Simulation summary

1. trigonal tellurium (10-11) surface [P3121, trigonal], 17.9 Å film: DFT-HSE06 electron work function 5.38 eV; vs measured: Te (P3121): work function 4.8 eV (photoelectric)
2. orthorhombic osmium diboride (100) surface [Pmmn, orthorhombic], 8.6 Å film: DFT-PBE electron work function 5.09 eV
3. FePd [P63/mmc], (10-10) surface, 4.6 Å film: DFT-PBEsol electron work function 4.88 eV
4. alpha-nickel(II) sulfide (10-10) surface [P63/mmc, hexagonal], 5.9 Å film: DFT-PBE electron work function 5.18 eV
5. MnFePBr [Pmm2], sheet, 1 layer: rVV10 (remark: doubtful) electron work function 5.40 eV
6. Mo2AsP (100) surface [Pmn21, orthorhombic], 6.6 Å film: DFT-PBE electron work function 4.40 eV
7. NbTaC2 (110) surface [P4/mmm, tetragonal], 4.5 Å film: DFT-PBE electron work function 3.33 eV
8. Nb4Se5S3, 2D slab: DFT-PBE electron work function 5.68 eV
9. AlCoMnSi (110) surface [F-43m, cubic], 5.9 Å film: DFT-PBE (remark: doubtful) electron work function 4.77 eV
10. SnSb [I-4m2], (100) surface, 8.9 Å film: DFT-PBEsol electron work function 4.36 eV
11. Td-tungsten ditelluride, 2D slab, 1 layer: PBE+D3(BJ) electron work function 4.34 eV; vs measured: WTe2 (Pmn21): work function 4.9 eV ((001) face, laser ARPES)
12. GaInAl2TeSe3, Sn_{Al} (next to 1 Ga and 3 Se) in a sheet, 1 in 8: PBEsol+D3(BJ) (remark: doubtful) electron work function 4.43 eV
13. CuSn, (10-10)-oriented slab, about 11 Å thick, with Ti for the outermost Sn: DFT-PBEsol electron work function 4.81 eV
14. GeTe, Ga substituting for Ge in a sheet, 12.5% Ga: DFT-PBE (remark: doubtful) electron work function 4.10 eV
15. NbTiO4 (010) surface [Cmmm, orthorhombic], 6.8 Å film: DFT-PBE electron work function 4.18 eV
16. Li2Ca (100) surface [I4/mmm, tetragonal], 17.1 Å film: DFT-PBEsol electron work function 2.92 eV